Simulation summary

Within r²SCAN, ZrCsTe₂ (P6₃/mmc, #194) is found to have a rigidity modulus of 19 GPa and a modulus of elasticity of 47 GPa.

NbBaKO₄ (P-3m1, #164) (treated as non-magnetic) was studied in r²SCAN, where its formation energy from the elements equals -2.82 eV per atom.

MoCrCl₆ (R-3, #148) was studied in r2SCAN+U+rVV10, where its calculated density equals 3.51 g cm⁻³.

SiBPO₆ (P1, #1) was studied in an optimally tuned hybrid (PBE-based), where its min. direct gap minus Eg (optimally tuned hybrid DFT) equals 0.13 eV, its optimally tuned αSR equals 38.1 % and its position variance ⟨r²⟩ − ⟨r⟩² of the tuning Wannier function equals 1.12 Å².

Within r2SCAN+D4, CdLiBr₃ (P3m1, #156) is found to have a calculated density of 4.25 g cm⁻³ and a signed distance to the hull of all other phases (positive above) of 44 meV atom⁻¹.

Within r²SCAN, CuRuYP₂ (P4/nmm, #129) (treated as non-magnetic) is found to have a formation energy from the elements of -0.93 eV per atom.

Within r²SCAN, LiTl3F6 (R-3m) is found to have a formation energy from the elements of -2.21 eV per atom.

Pd₃Sr₂O₈ (C2/m, #12) was studied in GGA-PBE, where its calculated minimum direct band gap equals 0.82 eV.

In experiments on BaAlGeH (P3m1), the volume is 21.32 Å³/atom (300 K, diffraction). Within r2SCANh, BaAlGeH (P3m1) is found to have an average volume per atom of 21.4 Å^3/atom.

As measured, MgLiP (F-43m) has a band gap of 2.43 eV (optical). MgLiP (P-43m, #215) was studied in DD-r2SCANH, where its calculated energy gap equals 2.76 eV.

Within r2SCAN+rVV10, C20Sb3O2F5 (P1) is found to have a calculated energy gap of 0.09 eV.

Within HSEsol, KCsP₃ (Fmmm, #69) is found to have a magnetic moment of 0.00 μB/atom.

Within r2SCAN+U+rVV10, manganese(II) oxide (P6₃/mmc, #194) is found to have a magnetic moment of 0.00 μB/atom.

Within r2SCAN+U, UV2O6 (P-31m) is found to have an interstitial hydrogen storage capacity of 61 mAh/g and a maximum strain on full H insertion of 5.5 %.

GaPt₄Co₂ (C2/m, #12) was studied in r²SCAN, where its average volume per atom equals 14.1 Å^3/atom.

Within vdW-DF3-opt2, BiBaO₂Br (C2/m, #12) is found to have a formation energy from the elements of -2.07 eV per atom.

LaTlSe₂ (P6₃/mmc, #194) was studied in DD-r2SCANH with spin-orbit coupling, where its calculated energy gap equals 2.48 eV.

As measured, UKO3 (Pm-3m) has a formation enthalpy of -1522.9 kJ/mol, or -3.1568 eV/atom (powder, 298.15 K, solution calorimetry). Within r²SCAN, perovskite UKO₃ is found to have a formation energy from the elements of -3.20 eV per atom.

Within GGA-PBEsol, TlHgCa₃ (I4mm, #107) is found to have a calculated density of 5.91 g cm⁻³ and a density of states at the Fermi level of 0.59 per eV per atom.

HfMgF₆ (R-3, #148) was studied in r²SCAN, where its average volume per atom equals 15.2 Å^3/atom.

Within r²SCAN, CaSrBaN₂ (P3m1, #156) is found to have a calculated density of 4.44 g cm⁻³ and a cohesive energy Ec of 3.73 eV per atom.

Within r²SCAN, Cs₃SbS₂F₄ (P1, #1) is found to have a calculated density of 3.96 g cm⁻³, a signed distance to the hull of all other phases (positive above) of 71 meV atom⁻¹ and a cohesive energy Ec of 3.53 eV per atom.

Nb₂CuTe₄ (P-3m1, #164) was studied in r2SCAN+D4, where its formation energy from the elements equals -0.36 eV per atom.

Bi3O4Br2 (Cmmm) was studied in r2SCAN+rVV10, where its magnetic moment equals 0.00 μB/atom.

Within HSE, Ag₂BaO₂ (I4₁/amd, #141) is found to have a calculated minimum direct band gap of 3.09 eV, a calculated density of 6.79 g cm⁻³ and a signed distance to the hull of all other phases (positive above) of 14 meV atom⁻¹.

Within r2SCAN+U, NiSr₂Ba₂O₅ (R-3m, #166) is found to have a largest site-resolved magnetic moment of 1.69 Bohr magnetons, a magnetization of 0.14 T and an E(lowest non-FM order) − E(FM) of 0.0 meV per magnetic atom.

Within HSE, ZnMg₃Se₄ (P-43m, #215) is found to have a calculated energy gap of 3.25 eV.

LuRh3C (Pm-3m) was studied in r²SCAN, where its rigidity modulus equals 90.5 GPa and its modulus of elasticity equals 239 GPa.

TaNbS2Cl6 (Cc) was studied in r2SCAN+rVV10, where its calculated density equals 3.74 g cm⁻³, its signed distance to the hull of all other phases (positive above) equals 75 meV atom⁻¹ and its cohesive energy Ec equals 4.34 eV per atom.

Within r²SCAN, Tc₂LaRbO₆ (Pmma, #51) is found to have a calculated density of 6.79 g cm⁻³, a signed distance to the hull of all other phases (positive above) of -51 meV atom⁻¹ and a cohesive energy Ec of 5.72 eV per atom.

Within r²SCAN, PtMg₂O₄ (Pbam, #55) is found to have a magnetic moment of 0.00 μB/atom.

Within r2SCAN+U, EuIn (Pm-3m) is found to have a ΔE(2+ → 3+) of 0.89 eV per ion and a volume reduction of the trivalent state relative to the divalent state of 13.6 %.